DFT results

| formula | space group | method | remark | formation energy [eV/atom] | lab value |
|---|---|---|---|---|---|
| VWCN | R3m | PBE | - | -0.34 | - |
| Sn2GeCSi4O16 | C2 | PBE | - | -2.01 | - |
| monoclinic hafnium oxide | - | MACE-MPA-0 (machine-learned potential) | - | -3.73 | formation enthalpy -1145 kJ/mol, or -3.955 eV/atom (298 K, Barin thermochemical tables) |
| MoVS2Te2 | P-6m2 | PBE+D3(BJ) | - | -0.59 | - |
| CoNiCu | Imm2 | optB88-vdW | doubtful: it includes the strain energy of another functional's geometry | 0.10 | - |
| Ag2PdSn | Pmmn | PET-OMAD-S (machine-learned potential) | - | -0.22 | - |
| Cu3TaSeS3 | R3m | PET-OMat-S+D3(BJ) (machine-learned potential) | - | -0.57 | - |
| SnSiO4 | Cmmm | LAK | doubtful: it includes the strain energy of another functional's geometry | -2.30 | - |